Simulation summary

According to r2SCAN meta-GGA, Ba3HfZrO7 in Cmcm has a formation energy from the elements of -3.57 eV/atom.
According to SOGGA11, a neutral oxygen vacancy (VO) (3-fold site) in Cu$_2$BaO$_3$ in Cmmm (36-atom supercell, referenced to the pure elements) (remark: doubtful: it includes the strain energy of another functional's geometry) has a ΔE$_f$ of 1.06 eV.
As measured, Sb2SSe2 (alloy, Pnma) has a band gap of 1.25 eV (nanostructure, optical absorption). According to r²SCAN+D3(BJ), a free-standing 2D crystal of Sb$_2$SSe$_2$ in R3m (3 layers thick) has a theoretical band gap E$_g$ of 0.18 eV.
At the r2SCAN meta-GGA level, InPt$_9$Ti$_2$ in P4/mmm shows a theoretical band gap E$_g$ of 0.00 eV.
At the HISS level, a (110)-oriented AgZr$_4$Hf surface in P4/mmm (4.4-Å-thick slab) shows an electronic density of states near the Fermi level (within about 0.2 eV) of 0.916 states/eV per atom.
According to PET-OMat-S (machine-learned potential), LaScAl2 in P4/mmm has a polycrystalline shear modulus in the Voigt-Reuss-Hill approximation of 31.14 GPa, a Hill-averaged Young's modulus of 79.88 GPa, a C11 of 69.41 GPa, a C12 of 57.08 GPa, a C13 of 50.80 GPa and a C33 of 99.06 GPa.
According to HSE06 hybrid DFT, a neutral W vacancy (site 3 of 3) in Ta2W3S9Se in R3m (45-atom cell, from the pure elements) (remark: doubtful: it includes the strain energy of another functional's geometry) has a ΔE$_f$ of 6.08 eV.
According to r²SCAN+rVV10, a (110)-oriented In$_4$Ni$_3$ surface in C2/m (3.9-Å-thick slab) has a theoretical band gap E$_g$ of 0.00 eV.
At the r2SCAN meta-GGA level, AlW$_2$Ta in Immm shows a mean atomic volume of 16.0 Å³/atom.
According to r2SCAN meta-GGA, Y$_2$Si$_2$O$_7$ in P4$_3$2$_1$2 has an electron effective mass of 1.26 m_0.
At the r2SCAN meta-GGA level, a tungsten substitutional on tin (WSn) in stannite-type SnCdCu$_2$Se$_4$ (sublattice concentration 1/4) shows a unit-cell edge length a of 5.840 Å, a c of 11.38 Å, a doped-site bond distance d$_{avg}$, averaged over the 4 nearest neighbours of 2.436 Å and an atomic volume change ΔΩ/Ω$_0$ of -1.212 %.
At the SCAN level, Pt substituting for Ni (site 1 of 2) in Ni2Si in Pnma (1 in 16) shows an electronic density of states near the Fermi level (within about 0.4 eV) of 0.381 states/eV per atom.